TaNbAsP [Pc]
functional: PET-MAD-S 1.6+D3(BJ) (machine-learned potential)
energy of formation: -0.9 eV/atom

Ti₂TaPd₃SiGe₂ [Pm]
functional: SevenNet-0 (machine-learned potential)
energy of formation: -0.7 eV/atom

ScZrGa₂Ge₂ [Amm2]
functional: DFT-LDA
remark: doubtful: it includes the strain energy of another functional's geometry
energy of formation: -0.6 eV/atom

Al₃BN₄, free-standing 2D crystal
functional: PBE+D3(BJ)
remark: doubtful: it includes the strain energy of another functional's geometry
energy of formation: -0.7 eV/atom

MgCdZn2Se3S [Cm]
functional: GGA-PBEsol
energy of formation: -0.8 eV/atom

Ba₃TiNb₂O₉ [P3̄m1]
functional: GGA-PBE
energy of formation: -2.9 eV/atom

Ba₂SrCa₁₅ [C2/m]
functional: GGA-PBE
energy of formation: 0.0 eV/atom

MgGeAs2 [I-42d]
functional: PET-OMat-S (machine-learned potential)
energy of formation: -0.3 eV/atom

CoPAs₂Cl₂ [C2]
functional: rev-vdW-DF2
energy of formation: -0.2 eV/atom

rubidium dihydrogen phosphate [P2₁/m]
functional: GGA-PBEsol
remark: doubtful: it includes the strain energy of another functional's geometry
energy of formation: -1.9 eV/atom
experimental value: RbH2PO4 (I-42d): formation enthalpy = -1569.7 kJ/mol (298 K)

VW₂Si₄Ge₂ [Cm]
functional: r²SCAN
energy of formation: -0.2 eV/atom

CdCl2 [R-3m], sheet, 1 layer
functional: PET-OMat-S+D3(BJ) (machine-learned potential)
energy of formation: -1.3 eV/atom

Pd₃IrCo₆ [Pm]
functional: GGA-PBEsol
energy of formation: 0.1 eV/atom

YSc₆N₇ [C2/m]
functional: r²SCAN
energy of formation: -2.2 eV/atom

Mo₃Nb₂VS₁₂, free-standing 2D crystal
functional: r²SCAN
energy of formation: -1.0 eV/atom

TaVN₂ [P6̄]
functional: GGA-PBEsol
energy of formation: -1.3 eV/atom

FeCo₈Se₄S₄ [I4/mmm]
functional: GGA-PBEsol
energy of formation: -0.4 eV/atom

Sn4SeS7 [P3m1], sheet, 1 layer
functional: PBE+D3
energy of formation: -0.3 eV/atom

Ga2Al2P3N [I-42m]
functional: PW91
remark: doubtful: it includes the strain energy of another functional's geometry
energy of formation: -0.5 eV/atom

cotunnite-type barium iodide
functional: GGA-PBE
energy of formation: -2.0 eV/atom
experimental value: formation enthalpy = -2.09 eV/atom (298 K)

HfSnO4 [P21/m]
functional: GGA-PBEsol
remark: doubtful: it includes the strain energy of another functional's geometry
energy of formation: -2.6 eV/atom

Ga4TeSe2S [P2/m]
functional: PET-OMat-S+D3(BJ) (machine-learned potential)
energy of formation: -0.5 eV/atom

Al₂CS [R3m]
functional: DFT-LDA
remark: doubtful: it includes the strain energy of another functional's geometry
energy of formation: -0.5 eV/atom

TiHfO4 [Pmn21]
functional: revTPSS
remark: doubtful: it includes the strain energy of another functional's geometry
energy of formation: -3.1 eV/atom
experimental value: TiHfO4 (orthorhombic alpha-PbO2 type, disordered, Pbcn): formation enthalpy = -2034 kJ/mol (powder, 298 K, oxide-melt solution calorimetry with tabulated oxide enthalpies)